Computed values

| compound | symmetry | system | method | remark | result | expt. |
|---|---|---|---|---|---|---|
| MgSc2Zn | Fm-3m | - | PBEsol | - | computed bandgap 0.00 eV | - |
| ThSi2-type YSi₂ | - | +0.5% (001) biaxial strain | r2SCAN | - | N(E) within ~0.2 eV of EF 0.416 states/eV per atom; strain energy 0.255 meV/atom; mean in-plane stress σ∥ (positive = tensile) 0.438 GPa | - |
| ceria (CeO₂) | Fm3̄m | uniaxially strained by +1.5% along [001] | HSE06 | - | computed min. direct gap 3.599 eV | unstrained CeO2 (cubic fluorite, Fm-3m): smallest direct gap = 3.27 eV (powder, UV-vis absorption) |
| KI₂ | R3̄m | - | PBEsol | - | static dielectric constant ε0 13.0 | - |
| Mn4GaAl | Cmmm | - | PET-OMat-S (machine-learned potential) | - | V/N 11.6 Å³/atom | - |
| D022 TaPt₃ | I4/mmm | - | LDA | - | N(E) within ~0.2 eV of EF 0.389 states/eV per atom; Fermi-surface average of vF 5.366 10⁵ m/s | - |
| ordered AlP₀.₈Sb₀.₂ | Imm2 | - | HSE06 | - | computed min. direct gap 1.168 eV | - |
| MgZnTiSnO₆ | R3 | - | RPA@r²SCAN | - | ΔEf -2.48 eV/atom | - |
| CaLaAgTe3 | P21/m | - | r2SCAN | - | unit-cell edge length a 9.045 Å; unit-cell parameter b 4.391 Å; unit-cell edge length c 9.860 Å; mass density 5.821 g/cc; nearest-neighbor distance averaged over all atoms 3.018 Å; angle β between the conventional lattice vectors a and c 102.7 degrees | - |
| Ba₂AgP | R3m | - | PET-OMat-S (machine-learned potential) | without LO-TO splitting | highest-frequency Γ mode without LO–TO splitting 194 1/cm | - |
| Pd₂CuAgSn₈ | I4/mmm | - | HSE06 | - | N(E) within ~0.4 eV of EF 0.353 states/eV per atom; maximum phonon frequency at Γ (simulation cell) 154.2 1/cm; PdAgSn₄–PdCuSn₄ mixing energy (P4/mmm endmembers as reference) 0.509 meV/atom | - |
| WMoSn | I4/mmm | +0.5% biaxial strain in the (001) plane | WC | - | computed bandgap 0.00 eV | - |
| A15 Nb₃Au | - | +0.5% (110) biaxial strain | PBEsol | - | computed bandgap 0.00 eV | unstrained Nb3Au (Pm-3n): band gap = 0 eV (a metal, no gap) |
| Ga₂GeTe | I4̄2d | +1% (001) biaxial strain | r2SCAN | - | strain energy 1.467 meV/atom; mean in-plane stress σ∥ (positive = tensile) 0.875 GPa | - |
| Zr2S3Se | P-3m1 | - | rVV10 | - | conduction-band effective mass 0.49 m_e | - |
| In₄NAs₃ | Amm2 | - | PBEsol | - | V/N 24.5 Å³/atom | - |